DFT results

YLuO3 [Cm], Ba_Lu defect (site 2 of 3), 1 in every 6 substituted by r2SCAN+rVV10 => calculated largest E_g near the Fermi energy 3.365 eV, calculated gap between the highest occupied and lowest unoccupied levels 0.910 eV
stibnite antimony trisulfide [Pnma] by HSEsol => calculated largest E_g near the Fermi energy 1.737 eV, calculated gap between the highest occupied and lowest unoccupied levels 1.737 eV [experiment: band gap 1.78 eV (298 K, direct)]
Rb2LiInF6 [Fm-3m] by HSE06 => calculated largest E_g near the Fermi energy 7.791 eV, calculated gap between the highest occupied and lowest unoccupied levels 7.791 eV
delafossite silver aluminate [R-3m], Pb_Al defect, 1 in every 7 substituted by HSE06 => calculated largest E_g near the Fermi energy 1.804 eV, calculated gap between the highest occupied and lowest unoccupied levels 0.000 eV [experiment: undoped AgAlO2 (R-3m): optical gap 3.6 eV (powder, diffuse reflectance)]
AgNi2GaF8 [Cmmm] by r2SCAN50 => calculated largest E_g near the Fermi energy 7.020 eV, calculated gap between the highest occupied and lowest unoccupied levels 7.020 eV, largest on-site spin moment 1.869 Bohr magnetons
Hf3Ti2S2Se8 [P3m1], neutral V_Ti defect (next to 6 Se), periodic cell with 45 atoms by PBE0 => calculated largest E_g near the Fermi energy 1.419 eV, calculated gap between the highest occupied and lowest unoccupied levels 1.419 eV
Sn3Ge2SiN8 [R3m], C_N defect (site 1 of 4), 1 in every 32 substituted by HSEsol (remark: doubtful) => calculated largest E_g near the Fermi energy 0.755 eV, calculated gap between the highest occupied and lowest unoccupied levels 0.755 eV
Sn2TiO4 [P42/mbc], Ge_Sn defect, 1 in every 8 substituted by HSE06 => calculated largest E_g near the Fermi energy 1.933 eV, calculated gap between the highest occupied and lowest unoccupied levels 1.933 eV [experiment: Sn2TiO4 (P42/mbc): optical gap 1.5 eV (roughly, the onset of the photovoltage, at an unstated temperature, by surface photovoltage spectroscopy, on a powder)]